Computed values

Formula; Symmetry; Method; Theoretical band gap [eV]; experiment
CsZr₆B₃Te₆; P3̄1m, trigonal; r2SCAN+rVV10; 0.00; -
ordered GaSb₀.₇₅As₀.₂₅; P4̄3m, cubic; DFT-HSE06; 0.47; GaSb0.75As0.25 (alloy, F-43m): band gap = 0.68 eV (polycrystal, 300 K, optical)
TiV₂O₇; Pa3̄, cubic; evGW0; 4.13; -
GeAs; Cmce, orthorhombic; DFT-HSE06; 1.54; GeAs (monoclinic layered, C2/m): band gap = 0.8 eV (single crystal, 77 K, scanning tunnelling spectroscopy)
Cu₅SiAsS₇; P2₁, monoclinic; DFT-HSE06; 1.46; -
Sc6WO12; R-3; DFT-HSE06; 4.68; -
LiCaAs; P6₃mc, hexagonal; DFT-HSE06; 1.58; -
ordered Mg₀.₂₅Zn₀.₇₅O; Cm, monoclinic; DFT-HSE06; 3.06; Mg0.25Zn0.75O (alloy, P63mc): band gap = 3.83 eV (film, optical absorption)
TlBa2F7; P212121; DFT-HSE06; 5.67; -
HfNb₄Si₂Sb; C2/m, monoclinic; DFT-r2SCAN; 0.00; -
GdSn₂TaV₈O₂₈; P2₁/c, monoclinic; DFT-HSE06; 4.02; -
(NH₄)₂MgRuF₆; I4/m, tetragonal; DFT-HSE06; 3.72; -